First-principles data

compound & space group & system & method & remark & result & observed \\
\hline
SnSiO$_4$ & Cmmm & (010) plane strained biaxially by +1% & HSE06@PBE & - & theoretical smallest direct gap 3.767 eV & - \\
δ-YH$_2$ & Fm-3m & - & r2SCAN & - & density of states within about 0.2 eV of the Fermi level 0.215 states/eV per atom; mean Fermi velocity 6.735 10⁵ m/s; shear modulus (Hill average) 57.12 GPa; Young's modulus (Hill average) 140.0 GPa; elastic constant C11 136.4 GPa; elastic constant C12 59.43 GPa & shear modulus = 56.6 GPa (polycrystal, resonant ultrasound spectroscopy), Young's modulus = 139 GPa (polycrystal, resonant ultrasound spectroscopy) \\
Mg$_4$TeSe$_3$ & R3m & (0001) plane strained biaxially by -1% & RPBE & - & energy relative to the unstrained cell 1.430 meV/atom; mean in-plane stress, positive in tension -0.767 GPa & - \\
Ga4Al2N5P & P3m1 & - & PBE & - & volume 12.6 Å³/atom & - \\
AlBN2 & P-4m2 & - & LDA & without LO-TO splitting & highest zone-center phonon frequency 952 cm-1 & - \\
Cs2CuF6 & Fm-3m & -4.5% biaxial strain in the (001) plane & PW91 & - & net magnetic moment 0.11 μB/atom & - \\
In$_4$AsSb$_3$ & Cm & under 0.5 GPa & r2SCAN & - & lattice constant a 15.06 Å; lattice constant b 4.546 Å; lattice constant c 7.865 Å; density 5.636 g/cm³; mean distance to the nearest neighbour 2.734 Å; mean distance from the In site to its 4 nearest neighbours 2.783 Å & - \\
Zr$_3$CN$_2$ & Immm & ε_[001] = +2%, uniaxial & CHGNet 0.3.0 (machine-learned potential) & - & energy relative to the unstrained cell 2.837 meV/atom; uniaxial stress, positive in tension 3.440 GPa & - \\
NaCaAsO$_4$ & Pnma & (001) plane strained biaxially by +4.5% & LDA & - & theoretical band gap 3.30 eV & - \\
Be$_2$Cd$_3$S$_4$Te & I-4m2 & - & PET-OMat-S (machine-learned potential) & - & volume 22.5 Å³/atom & - \\
PbTiO$_3$ & R3m & ε_[0001] = -1%, uniaxial & PBE & - & volume 12.8 Å³/atom & unstrained PbTiO3 (P4mm): volume = 12.62 Å³/atom (298 K, diffraction) \\
Y2WO6 & Cmce & - & PBE & doubtful & mean electron effective mass 0.46 m_e & - \\
Ge$_9$Si$_7$ & P3m1 & (10-10) plane strained biaxially by +0.5% & MACE-MPA-0 (machine-learned potential) & - & energy relative to the unstrained cell 0.556 meV/atom; mean in-plane stress, positive in tension 0.808 GPa & - \\
Cd$_2$Mg$_2$S$_3$Te & Pmmm & - & r2SCAN & - & volume 21.3 Å³/atom & - \\
TiCoNiSi$_3$ & R3m & - & PBE & - & density of states within about 0.2 eV of the Fermi level 0.470 states/eV per atom & - \\
Sc3Si2N3O4 & I-4m2 & at 10 GPa & r2SCAN & - & volume 9.1 Å³/atom & - \\